## Nb2TaV3 [R-3m]
DFT-r2SCAN results
volume: 16 A^3/atom

## Fe2Pd3Au [P4/mmm]
SevenNet-l3i5 (machine-learned potential) results
volume: 15 A^3/atom

## ScCd3AlO6 [R3m]
DFT (LDA) results
volume: 13 A^3/atom

## YAuZn2Ga [I-4m2]
DFT-HSE06 results
volume: 19 A^3/atom

## AgBiOSe [P4/nmm], -3% biaxial strain in the (110) plane
DFT-HSE06 results
volume: 18 A^3/atom

## Si3GeSn2 [I-4m2]
DFT (LDA) results
volume: 24 A^3/atom

## TiRu2 [Fd-3m]
SevenNet-0 (machine-learned potential) results
volume: 15 A^3/atom

## PtGe2 [Pnnm], +1% biaxial strain in the (001) plane
DFT-HSE06 results
volume: 18 A^3/atom
experiment: unstrained PtGe2 (Pnnm): volume = 17.39 Å³/atom (diffraction)